Simulation summary

Task: estimate the r2SCAN+rVV10 result for the (11-20) surface of Be2Hf (P6/mmm) (5.7 Å film).
Answer: mean density of states in a window of roughly ±0.2 eV centred on EF 0.803 states/eV per atom

Q: What does r2SCAN give for Y substituting for Sr in SrV2O5 (P21/m) (1 in 4) (remark: doubtful)?
A: The net μ_spin per cell is 0.002 Bohr magnetons and the maximum local spin moment is 0.964 Bohr magnetons.

Task: estimate the HSE12s+SOC result for tetragonal MoWB (P4/mbm).
Answer: mean density of states in a window of roughly ±0.4 eV centred on EF 0.441 states/eV per atom

Task: estimate the GW (G0W0 from r2SCAN) result for a two-dimensional (2D) nanosheet of monoclinic WMoS₂Te₂ (P2/m) (1L nanosheet).
Answer: calculated minimum vertical band gap 2.389 eV

Task: estimate the HISS result for a Na substitutional on Ti in tetragonal Ti₂C (I4₁/amd) (on 1 of 16 sublattice sites).
Answer: mean density of states in a window of roughly ±0.4 eV centred on EF 0.395 states/eV per atom

Task: estimate the vdW-DF result for the (010) surface of NiWO4 (P2/c) (11.2 Å film) (remark: not the ground state).
Answer: E_vac − E_CBM 6.9 eV

Task: estimate the rMS-RPBEl result for tetragonal Mn₂Al (I4/mmm).
Answer: calculated band gap 0.0 eV

Task: estimate the HSE06 result for monoclinic Zr₂In(001) (C2/m) (slab thickness = 20.7 Å).
Answer: E_vac − EF 3.6 eV

Q: What does TPSSh give for orthorhombic ZnY₂GeN₄ (Fmm2)?
A: The 50th-percentile optical transition energy is 6.371 eV.

Q: What does SevenNet-0 (machine-learned potential) give for monoclinic RhAg₂F₈(100) (C2/m) (slab thickness = 4.8 Å)?
A: The E_surf is 0.2 J/m2.

Task: estimate the PBEsol+DMFT result for orthorhombic Ba₂CuO₂ClBr (Fmm2).
Answer: largest long-lived d-shell local moment in the paramagnetic state 0.833 Bohr magnetons and largest unscreened (instantaneous) d-shell local moment 0.931 Bohr magnetons

Task: estimate the LC-ωPBE result for a neutral missing Mg atom in tetragonal RbKMg₂Bi₂ (P4mm) (supercell size: 24 atoms) (remark: doubtful: the moment doesn't fit the electron count, so bands are partly filled on this k-mesh).
Answer: calculated largest Eg near the Fermi energy 0.490 eV, calculated electronic gap between occupied and empty levels 0.000 eV, net μ_spin per cell 1 Bohr magnetons and maximum local spin moment 0.262 Bohr magnetons

Task: estimate the rVV10 result for a two-dimensional (2D) nanosheet of rhombohedral GeTiTe₃ (R3̄) (1L nanosheet).
Answer: net magnetic moment μ 0.1 Bohr magnetons per atom

Q: What does optB88-vdW give for a Hf substitutional on In in hexagonal InGaS₃ (P6₁) (on 1 of 6 sublattice sites) (remark: doubtful: the moment doesn't fit the electron count, so bands are partly filled on this k-mesh)?
A: The net μ_spin per cell is 0.875 Bohr magnetons and the maximum local spin moment is 0.303 Bohr magnetons.

Q: What does HISS give for tetragonal Mg₄Ag₃(100) (I4/mmm) (slab thickness = 5.0 Å)?
A: The E_vac − EF is 3.7 eV.

Q: What does HSEsol give for rhombohedral NiCu₃Al₃(112̄0) (R3m) (slab thickness = 6.7 Å)?
A: The E_vac − EF is 4.5 eV.

Q: What does PBEsol give for trigonal ordered W₀.₅Mo₀.₅Ru₃ (P3̄m1)?
A: The mean density of states in a window of roughly ±0.4 eV centred on EF is 0.985 states/eV per atom.

Q: What does PBEsol give for a neutral missing O atom (site 1 of 3) in Ruddlesden–Popper K₂SrTa₂O₇ (supercell size: 24 atoms) (remark: doubtful: the moment doesn't fit the electron count, so bands are partly filled on this k-mesh)?
A: The net μ_spin per cell is 1.125 Bohr magnetons and the maximum local spin moment is 0.118 Bohr magnetons.

Q: What does HSE06@PBE give for a neutral Sn vacancy in Mg2SnGeN4 (Pc) (32-atom cell)?
A: The calculated electronic gap between occupied and empty levels is 1.423 eV, the net μ_spin per cell is 4 Bohr magnetons and the maximum local spin moment is 0.285 Bohr magnetons.

Task: estimate the HSE06 result for Ca3Co2O6 (R-3c).
Answer: unit-cell edge length a 9.055 Å and lattice constant c 10.34 Å
Experimentally, it has a = 9.07, c = 10.38 Å (powder X-ray diffraction).

Q: What does SevenNet-0 (machine-learned potential) give for orthorhombic Ca₂Zn₂PS₂Cl (Imm2)?
A: The largest normal-mode wavenumber at the simulation cell's Brillouin-zone center is 391.2 1/cm.

Task: estimate the HSE06 result for a Se substitutional on S (site 2 of 3) in monoclinic Cr₅S₈ (C2/m) (on 1 of 16 sublattice sites) (remark: not the ground state).
Answer: mean density of states in a window of roughly ±0.4 eV centred on EF 0.127 states/eV per atom, spin polarization around the Fermi energy 84.99 %, net μ_spin per cell 28 Bohr magnetons and maximum local spin moment 3.026 Bohr magnetons

Task: estimate the LDA result for a sheet of Na2H6PtO6 (P-3) (2 layers).
Answer: calculated minimum vertical band gap 2.839 eV

Q: What does LDA give for a Te substitutional on As (site 2 of 6) in monoclinic In₆GaAs₆Sb (Cm) (on 1 of 18 sublattice sites) (remark: doubtful: it includes the strain energy of another functional's geometry)?
A: The ΔE_sub is 0.1 eV.

Task: estimate the MACE-MPA-0 (machine-learned potential) result for rhombohedral Ba₃La₄O₉ (R3).
Answer: ΔHf -3.2 eV per atom

Q: What does LDA give for neutral O in an interstitial position in monoclinic AgS₂ (P2/c) (24-atom simulation cell, S-rich chemical potentials) (remark: doubtful: it includes the strain energy of another functional's geometry)?
A: The energy of formation is -1.4 eV.

Q: What does PET-OMat-S (machine-learned potential) give for rhombohedral DyTlSe₂(112̄0) (R3̄m) (slab thickness = 4.1 Å)?
A: The E_surf is 0.4 J/m2.

Q: What does r2SCAN give for hexagonal CaAuSb (P6₃mc)?
A: The bulk modulus K is 50 GPa.

Task: estimate the r2SCAN+D3(BJ) result for Ga substituting for Si in YCuSi (Pmmm) (1 in 8).
Answer: mean density of states in a window of roughly ±0.4 eV centred on EF 0.462 states/eV per atom

Q: What does HSE06+D3(BJ) give for an As substitutional on Se (next to 2 Pt and 1 Sn) in monoclinic SnPtSe₄ (C2/m) (on 1 of 24 sublattice sites)?
A: The calculated largest Eg near the Fermi energy is 0.531 eV and the calculated electronic gap between occupied and empty levels is 0.000 eV.

Q: What does r2SCAN give for monoclinic Pd₈Zn₂Sb(110) (C2/m) (slab thickness = 11.6 Å)?
A: The calculated band gap is 0.0 eV.

Q: What does optB86b-vdW give for a Zr substitutional on Fe (4-fold site) in cubic Fe₃O₄ (Fd3̄m) (dopant: Zr, 16.7%) (remark: doubtful: the cells may be in different spin or electronic states, so their differences needn't come from the stated change)?
A: The mean density of states in a window of roughly ±0.4 eV centred on EF is 0.676 states/eV per atom, the spin polarization around the Fermi energy is -64.49 %, the net μ_spin per cell is 22.05 Bohr magnetons and the maximum local spin moment is 3.794 Bohr magnetons.